DFT results

Within PBE, FeVO₄-II (remark: not the ground state; doubtful: the gap is so narrow that the bands may be crossed or inverted) is found to have a calculated electronic band gap of 0.0 eV. Experimentally, FeVO4 (P-1) has an optical gap of 2.1 eV. Within r²SCAN, MoSSe in P3̄m1, trigonal is found to have a calculated electronic band gap of 0.7 eV. As measured, MoSSe (P3m1) has an optical gap of 1.68 eV (film, 1 layer, photoluminescence). Within HSE03, WMoSe₃Te in P3m1, trigonal is found to have a calculated electronic band gap of 1.0 eV. Within LDA (VWN), Cd2SnZnO4 in Amm2 (at 8 GPa) is found to have a calculated electronic band gap of 0.0 eV. Sc₂InGaAl₂N₆ in C2, monoclinic (pressurized to 16 GPa) was studied in PBE, where its calculated electronic band gap equals 1.9 eV. Within WC, Si-XII (-1% [0001] uniaxial strain) is found to have a calculated electronic band gap of 0.0 eV. As measured, unstrained Si (phase not stated) has a band gap of 1.12 eV (298 K, indirect, bulk). ordered Sn₀.₂₅Ge₀.₇₅ in P6̄m2, hexagonal (biaxially strained by -2% in the (0001) plane) was studied in B3PW91 (remark: doubtful), where its calculated electronic band gap equals 0.3 eV. BaPI in Cc, monoclinic was studied in PBE, where its calculated electronic band gap equals 0.1 eV. Within HSE06@PBE, ordered Ga₁.₅Al₀.₅O₃ in R3, rhombohedral (biaxially strained by +1% in the (0001) plane) is found to have a calculated electronic band gap of 4.5 eV. As measured, Ga1.5Al0.5O3 (alloy, monoclinic beta, C2/m) has a band gap of 5.15 eV (film, XPS energy loss onset). Within rev-vdW-DF2, a freestanding sheet of SnGeSeTe (uniaxial strain ε_xx = +1.6%, x ∥ shortest lattice vector) is found to have a calculated electronic band gap of 0.7 eV. Li₃Cl₂Br in P6̄m2, hexagonal was studied in MS2, where its calculated electronic band gap equals 5.5 eV. 2H-WS₂ in P6₃/mmc, hexagonal was studied in HSE06, where its calculated electronic band gap equals 1.5 eV. Experiment gives it a band gap of 1.3 eV (2H, bulk). vanadium tungsten tin silicide (V₄W₄SnSi₃) in P4̄3m, cubic was studied in vdW-DF-cx, where its calculated electronic band gap equals 0.0 eV. Within PBE0+D3(BJ), magnesium hydride (MgH₂) in Pa3̄, cubic is found to have a calculated electronic band gap of 4.4 eV. Within HSE06@PBE, HfZr₂SiO₈ in C2/m, monoclinic (-3% [100] uniaxial strain, lateral dimensions fixed) is found to have a calculated electronic band gap of 4.5 eV. Within HSE06@PBE, CsLiTa2O6 in Pmm2 is found to have a calculated electronic band gap of 4.7 eV. Within HSE06@PBE, Zn2GaIn3O8 in R-3m (+2.4% biaxial strain in the (0001) plane, other dimensions held) is found to have a calculated electronic band gap of 2.7 eV. Within r²SCAN+rVV10, WMoSSe₃ in P3m1, trigonal (+1.6% [112̄0] uniaxial strain) is found to have a calculated electronic band gap of 0.5 eV. 2H-SnS2 in P-3m1 (+0.8% biaxial strain in the (0001) plane) was studied in GW (G₀W₀@LDA), where its calculated electronic band gap equals 1.9 eV. When SnS2 (P-3m1) is measured, the band gap is 2.22 eV (single crystal, n-type, grown by chlorine vapor transport). Within PBE0, scandium gallium aluminum oxide (ScGa₂AlO₆) in R3, rhombohedral is found to have a calculated electronic band gap of 6.7 eV. H in Cmmm, orthorhombic ([010]–[100] shear strain: +1.5%) was studied in HSE06@PBE, where its calculated electronic band gap equals 9.8 eV. Measurements on unstrained H2 (solid, P63/mmc) find a band gap of 15.0 eV (solid molecular hydrogen). Within HSE06, In₃GaTe₂Se₂ in P3m1, trigonal (under biaxial strain of +1.5% in the (0001) plane, other dimensions fixed) is found to have a calculated electronic band gap of 0.7 eV. sodium lithium gallium selenide (NaLiGa₂Se₄) in C222₁, orthorhombic (in the NaLiAl₂Se₄ lattice) was studied in r²SCAN, where its calculated electronic band gap equals 2.5 eV. β-quartz GeO₂ in P6₂22, hexagonal (pressurized to 8 GPa) was studied in HSE06@PBE, where its calculated electronic band gap equals 5.5 eV. In experiments on GeO2 (rutile, P42/mnm) at ambient pressure, the band gap is 4.68 eV. RhAl2 in Fm-3m (on the lattice of PtAl2) was studied in PBEsol, where its calculated electronic band gap equals 0.0 eV. ordered Ge₀.₇₅Si₀.₂₅ in C2/m, monoclinic was studied in HSE06, where its calculated electronic band gap equals 0.5 eV. Within PBE0@PBE, BSb in F-43m is found to have a calculated electronic band gap of 1.8 eV. Within AM05, W3GeSi5 in Cm is found to have a calculated electronic band gap of 0.0 eV. Within rSCAN, YAlO3 in R3m is found to have a calculated electronic band gap of 3.0 eV. Within revPBE, HfZr2Ti2N5 in I4/mmm (+2.4% biaxial strain in the (110) plane, other dimensions held) is found to have a calculated electronic band gap of 0.0 eV. Within PBEsol+D3(BJ), InAl₃PAs₃ in Cm, monoclinic is found to have a calculated electronic band gap of 1.3 eV. yttrium scandium gallium nitride (Y₂Sc₅GaN₈) in P4/mmm, tetragonal (under biaxial strain of +2% in the (001) plane, other dimensions fixed) was studied in HSE06, where its calculated electronic band gap equals 1.2 eV.